Simulation summary

In experiments on HfC (Fm-3m), the shear modulus is 179 GPa (ceramic, 298 K, self-bonded sintered compact), the Young's modulus is 424 GPa (rock salt), the C11 is 500 GPa (B1 NaCl, 298 K), the C12 is 114 GPa (B1 NaCl, 298 K) and the C44 is 180 GPa. Calculations on NaCl-type HfC with DFT (LDA) yield a near-Fermi-level density of states (DOS, window half-width ≈ 0.2 eV) of 0.144 states/eV per atom, a G_VRH of 197.4 GPa, a VRH Young's modulus of 475.6 GPa, a C11 of 580.9 GPa, a C12 of 111.7 GPa and a C44 of 175.9 GPa.